* (0 0 1) ScPdSi surface (space group Pnma), 7.5 Å thick: PBEsol computed energy gap 0.00 eV; vs experiment: bulk ScPdSi (Pnma): band gap = 0 eV (a metal, no gap)
* ZrSe₂ (space group R3̄m), two-dimensional (2D) nanosheet, N = 3 layers: r²SCAN+D3(BJ)-ATM electron affinity 5.27 eV; vs experiment: ZrSe2 (P-3m1): electron affinity = 5.02 eV ((001) face, photoemission threshold minus known band gap)
* (0 1 0) Cd₅SeTe₄ surface (space group Imm2), 11.3 Å thick: HSE06 surface energy per unit area 0.26 J/m^2
* Fr2NbSeBr5 (space group I4mm), (100) surface, 11.3 Å film: r²SCAN+SOC (remark: doubtful: it includes the strain energy of another functional's geometry) surface energy per unit area 0.10 J/m^2
* Sc2Te3 (space group C2/m), (010) surface, 12.2 Å film: PBEsol surface energy per unit area 0.40 J/m^2
* Ba2AuCu (space group Amm2): PET-OMat-S (machine-learned potential) enthalpy of formation -0.38 eV/atom
* V2Ru (space group Cmcm), (001) surface, 10.5 Å film: PBEsol surface energy per unit area 3.03 J/m^2
* Cd₅HgS₃Se₃ (space group P3m1), Cd_Hg⁰, supercell size: 48 atoms, reference: pure elements: HSE06 defect formation enthalpy ΔHf -0.93 eV
* (101̄0) MgCu₅ surface (space group R32), 6.5 Å thick: PBEsol surface energy per unit area 1.62 J/m^2
* MgSn3 (space group I4/mmm), In substituting for Sn (site 2 of 2), 1 in 24: BEEF-vdW (remark: doubtful: it includes the strain energy of another functional's geometry) ΔE_sub -0.13 eV
* HfSHBr (space group R3m), two-dimensional (2D) nanosheet, layer count 1: PBEsol (remark: doubtful) electron affinity 4.19 eV
* Sr₂Ir₄SnSb₃ (space group C222), Cd_Sb (5-fold site), 1 in every 9 substituted: r²SCAN+D3(BJ) density of electronic states g(E) within roughly 0.4 eV on either side of the Fermi level 0.501 states/eV per atom
* Y6P3TeSe2 (space group P-1), As substituting for P (site 2 of 2), 1 in 9: HISS density of electronic states g(E) within roughly 0.4 eV on either side of the Fermi level 0.271 states/eV per atom
* BaIn₃Bi₂ (space group C2/m): HSE12s computed energy gap 0.00 eV
* LaVO4 (space group P21/c), Ta substituting for V, 1 in 4: r2SCAN (remark: doubtful: two programs disagree under PBEsol) ΔE_sub -0.65 eV
* Au2CuSnTe4 (space group I-42m), neutral H interstitial, 32-atom cell, from the pure elements: PBEsol defect formation enthalpy ΔHf 0.48 eV
* Mg4Pd2Ag3 (space group P-3m1), (10-10) surface, 15.6 Å film: HSE06 density of electronic states g(E) within roughly 0.2 eV on either side of the Fermi level 0.322 states/eV per atom
* Sc2Cu2In (space group P4/mbm): optB86b-vdW density of electronic states g(E) within roughly 0.2 eV on either side of the Fermi level 0.788 states/eV per atom
* Ir₅Pt (space group P4/mmm): HSE06 computed energy gap 0.00 eV
* In3BiTe4 (space group I4/mmm): LDA (remark: doubtful: it includes the strain energy of another functional's geometry) enthalpy of formation -0.25 eV/atom
* AlGa₃S₄F₄ (space group P3m1): HSE06+D3 computed energy gap 4.84 eV
* Ba₄AlInSn₂As₂ (space group Pm): MACE-MPA-0 (machine-learned potential) cell volume per atom 37.6 Å^3/atom
* Sn₅Ge₇ (space group P2), Vac_Ge⁰ (site 4 of 4), 24 atoms/cell: HSEsol density of electronic states g(E) within roughly 0.4 eV on either side of the Fermi level 0.199 states/eV per atom
* VNi2Ga (space group Fm-3m): PBEsol density of electronic states g(E) within roughly 0.4 eV on either side of the Fermi level 1.044 states/eV per atom